A neutral Pt vacancy in PtAu4Ag (Cmmm) (36-atom cell, from the pure elements) was studied in PET-OMAD-S (machine-learned potential), where its defect formation energy equals 0.58 eV. Within PBEsol, LaCoAl (C2/m) is found to have a N(E) within ~0.2 eV of EF of 0.703 states/eV per atom. Within HSE06+D3, a sheet of Na2HfI6 (R-3) (2 layers) is found to have a valence band maximum below the vacuum level of 7.18 eV. Within PBEsol, Zr4Ti3SnO16 (Pmm2) (remark: doubtful: the cell and its end members may not have kept one structure) is found to have a ΔH_mix relative to ZrTiO4 (Pmma) and ZrSnO4 (Pmma) of 2.669 meV/atom. A neutral C interstitial in Y4SnBi2 (I-42d) (28-atom cell) was studied in HSE06, where its N(E) within ~0.4 eV of EF equals 0.641 states/eV per atom. Within r2SCAN+rVV10, WCl4 (C2/m) is found to have an a-axis length of 11.73 Å, a b-axis length of 6.435 Å and a c of 8.111 Å. As measured, it has a = 11.782, b = 6.475, c = 8.062 Å (single crystal, single-crystal X-ray diffraction, on the paper's own axes). Within r2SCAN, PtAuB2 (F222) is found to have a N(E) within ~0.4 eV of EF of 0.278 states/eV per atom. Within r2SCAN, Ge on the C site in HfZrCS (P-6m2) (site fraction 1/8) is found to have an a-axis length of 3.454 Å, a c of 12.16 Å, a doped-site bond distance d_avg, averaged over the 6 nearest neighbours of 2.524 Å and a ΔV/V (per-atom volumes) of 3.401 %. Within PBEsol, Cd substituting for Gd in M-type GdTaO4 (C2/c) (1 in 4) is found to have a calculated widest DOS gap near the Fermi level EF of 3.365 eV and a calculated gap between the highest occupied and lowest unoccupied levels of 0.000 eV. A neutral Sc vacancy (site 3 of 3) in YSc3Al4N8 (Cm) (64-atom cell) was studied in r2SCAN, where its mean outward NN displacement Δr around the defect equals 0.110 Å and its largest host-atom relaxation distance equals 0.222 Å. Within HSE06, a neutral missing Li atom (site 3 of 3) in Li3LuBr6 (C2) (cell size N_atoms = 30) is found to have a calculated widest DOS gap near the Fermi level EF of 5.691 eV and a calculated gap between the highest occupied and lowest unoccupied levels of 0.000 eV. A neutral missing Ga atom (site 3 of 3) in Y2PdCu3Ga4 (P-4m2) (cell size N_atoms = 30) was studied in r2SCAN+SOC, where its N(E) within ~0.4 eV of EF equals 0.466 states/eV per atom. A neutral missing Pd atom in HfPd4In3 (I4/mmm) (32-atom cell, chemical potentials of the pure elements) was studied in r2SCAN+SOC (remark: doubtful: it includes the strain energy of another functional's geometry), where its defect formation energy equals 1.28 eV. Bi3InS6 (P21/m) was studied in HSE06, where its calculated lowest direct bandgap equals 1.398 eV. Within SOGGA, Rb3AuI2 (I4/mmm) (remark: doubtful: it includes the strain energy of another functional's geometry) is found to have an E_f of -1.02 eV per atom. Within HSE06, the Si2C(110) surface (I41/amd) (4.6 Å thick film) (remark: doubtful: it includes the strain energy of another functional's geometry) is found to have an E_surf of 2.39 J/m2. Mo2S2SeTe (C2/m) was studied in r2SCAN+rVV10, where its volume equals 20.9 A^3/atom. SrNiCuSi (R3m) was studied in PBEsol, where its θD from the mean sound velocity equals 330.4 K. Al on the Ru site in L12 NbRu3 (site fraction 1/24) was studied in r2SCAN (remark: doubtful), where its energy of substitution equals -1.07 eV. the LaYRhCu(110) surface (F-43m) (12.3 Å thick film) was studied in PBEsol, where its work function equals 2.91 eV. MgHfO3 (R-3) was studied in WC, where its electron band mass equals 1.88 m0. Within MS-PBEl, In3Al2PSb4 (Cm) is found to have an electron band mass of 0.05 m0. Within PET-OMat-S (machine-learned potential), the (110) surface of Fe5Pt2PdNi2 (P4/mmm) (7.4 Å film) is found to have an E_surf of 2.11 J/m2. Within r2SCAN+D3(BJ)-ATM, K2Na2ThO4 (C2/m) is found to have a volume of 18.3 A^3/atom.